DFT results

When a neutral Ge vacancy (site 2 of 2) in SnGe3Se8 in C2 (36-atom cell) is calculated with HSE06, the computed widest gap in the density of states around E$_F$ is 1.664 eV and the computed gap between the highest occupied and lowest unoccupied levels is 1.664 eV.

We ran DD-PBE0 on Zn$_\text{Cd}$ in cubic Rb$_2$MgCdF$_6$ in No. 225 (1 in 4) and found that its computed widest gap in the density of states around E$_F$ is 10.60 eV and its computed gap between the highest occupied and lowest unoccupied levels is 10.60 eV.

When orthorhombic Ba$_2$In$_2$O$_5$ (barium indium oxide) in No. 25 is calculated with r2SCANh, the computed widest gap in the density of states around E$_F$ is 1.687 eV and the computed gap between the highest occupied and lowest unoccupied levels is 1.687 eV. Experiment gives Ba2In2O5 (Ima2) an optical gap of 2.94 eV (at an unstated temperature, by diffuse reflectance spectroscopy, on a polycrystal).

We ran EV93 on a neutral As-on-In antisite (site 4 of 4) in In4Ga4P3As5 in Pm (32-atom cell) and found that its computed widest gap in the density of states around E$_F$ is 0.597 eV and its computed gap between the highest occupied and lowest unoccupied levels is 0.597 eV.

When monoclinic Ga$_5$PAs$_3$Sb in No. 8 is calculated with HSE06, the computed widest gap in the density of states around E$_F$ is 1.169 eV and the computed gap between the highest occupied and lowest unoccupied levels is 1.169 eV.

We ran LDA on orthorhombic Ga$_5$AlN$_6$ in No. 21 and found that its computed widest gap in the density of states around E$_F$ is 2.158 eV and its computed gap between the highest occupied and lowest unoccupied levels is 2.158 eV.

When a neutral H interstitial in NaMgCuF6 in P312 (27-atom cell) is calculated with r2SCAN, the computed widest gap in the density of states around E$_F$ is 4.289 eV and the computed gap between the highest occupied and lowest unoccupied levels is 0.000 eV.

When Ti$_\text{In}$ in chalcopyrite copper indium ditelluride (1 in 10) is calculated with DD-PBE0, the computed widest gap in the density of states around E$_F$ is 0.808 eV, the computed gap between the highest occupied and lowest unoccupied levels is 0.808 eV, the net magnetic moment of the simulation cell (spin only) is 1 μ_B and the largest single-site spin moment (m$_{max}$) is 0.946 μ_B. Measurements on undoped CuInTe2 (I-42d) find a band gap of 0.95 eV.

When Ge$_\text{Sn}^{×}$ in triclinic SnGe$_6$ in No. 2 (28-atom cell) is calculated with HISS, the computed widest gap in the density of states around E$_F$ is 0.508 eV and the computed gap between the highest occupied and lowest unoccupied levels is 0.508 eV.

We ran HSE06 on Bi substituting for Te in Cs2Mn3Te4 in Ibam (1 in 16) (remark: not the ground state; doubtful) and found that its computed widest gap in the density of states around E$_F$ is 0.871 eV.

We ran LDA on InSiTe3 in P-31m and found that its computed widest gap in the density of states around E$_F$ is 0.297 eV and its computed gap between the highest occupied and lowest unoccupied levels is 0.297 eV.

When Sc3In3TiSe8 in R-3m is calculated with CAM-B3LYP (remark: doubtful), the computed widest gap in the density of states around E$_F$ is 2.636 eV and the computed gap between the highest occupied and lowest unoccupied levels is 2.636 eV.

We ran LDA+U on Cr$_\text{Mn}$ in monoclinic H$_2$MnP$_2$O$_7$ in No. 15 (1 in 4) and found that its computed widest gap in the density of states around E$_F$ is 2.827 eV and its computed gap between the highest occupied and lowest unoccupied levels is 2.827 eV.

When Al4TeSe2S in P3m1 is calculated with rev-vdW-DF2, the computed widest gap in the density of states around E$_F$ is 0.684 eV and the computed gap between the highest occupied and lowest unoccupied levels is 0.684 eV.

We ran ωB97X on monoclinic Pb$_3$Zn$_2$S$_5$ in No. 8 and found that its computed widest gap in the density of states around E$_F$ is 5.534 eV and its computed gap between the highest occupied and lowest unoccupied levels is 5.534 eV.

When monoclinic ScAl$_2$B$_3$N$_6$ in No. 8 is calculated with r2SCAN, the computed widest gap in the density of states around E$_F$ is 3.446 eV and the computed gap between the highest occupied and lowest unoccupied levels is 3.446 eV.

We ran HSE06 on Vac$_\text{Bi}^{×}$ in hexagonal SrBi$_2$O$_6$ in No. 193 (36-atom cell) and found that its computed widest gap in the density of states around E$_F$ is 1.016 eV, its computed gap between the highest occupied and lowest unoccupied levels is 1.016 eV, its net magnetic moment of the simulation cell (spin only) is 5 μ_B and its largest single-site spin moment (m$_{max}$) is 0.792 μ_B. In the lab, undoped SrBi2O6 (P-31m) shows an optical gap of 2.0 eV (diffuse reflectance).

When Sb$_\text{Mo}$ in triclinic WMoS$_3$Se in No. 2 (1 in 4) is calculated with LDA (remark: doubtful), the computed widest gap in the density of states around E$_F$ is 0.331 eV.

When S$_\text{O}$ in spinel Sc$_2$ZnO$_4$ (3.12% S) is calculated with r2SCAN+D3(BJ), the computed widest gap in the density of states around E$_F$ is 3.055 eV and the computed gap between the highest occupied and lowest unoccupied levels is 3.055 eV.

When Li$_\text{Pb}$ in tetragonal PbO (lead monoxide) in No. 87 (1 in 12) is calculated with r2SCAN+rVV10, the computed widest gap in the density of states around E$_F$ is 1.553 eV and the computed gap between the highest occupied and lowest unoccupied levels is 0.000 eV. Measurements on undoped PbO (tetragonal alpha-PbO, P4/nmm) find a band gap of 1.9 eV (optical measurement).

When a neutral N vacancy (site 7 of 7) in Ga4Al4N7P in Cm (32-atom cell) is calculated with r2SCAN0, the computed widest gap in the density of states around E$_F$ is 1.127 eV, the computed gap between the highest occupied and lowest unoccupied levels is 1.127 eV, the net magnetic moment of the simulation cell (spin only) is 1 μ_B and the largest single-site spin moment (m$_{max}$) is 0.073 μ_B.

When In$_\text{Hg}$ in monoclinic Cu$_2$HgSiSSe$_3$ in No. 8 (12.5% In) is calculated with r2SCAN+D3(BJ)-ATM, the computed widest gap in the density of states around E$_F$ is 0.266 eV and the computed gap between the highest occupied and lowest unoccupied levels is 0.000 eV.

We ran TASK on Pt$_\text{Al}$ in 2H-silver aluminum oxide (25% Pt) and found that its computed widest gap in the density of states around E$_F$ is 0.843 eV and its computed gap between the highest occupied and lowest unoccupied levels is 0.000 eV. In the lab, AgAlO2 (Pna21) shows an optical gap of 2.8 eV (give or take 0.1, at an unstated temperature, by diffuse reflectance, on a powder).

When Vac$_\text{O}^{×}$ (site 2 of 3) in monoclinic BaPtAs$_2$O$_8$ in No. 12 (36-atom cell) is calculated with HSE06, the computed widest gap in the density of states around E$_F$ is 3.304 eV and the computed gap between the highest occupied and lowest unoccupied levels is 3.304 eV.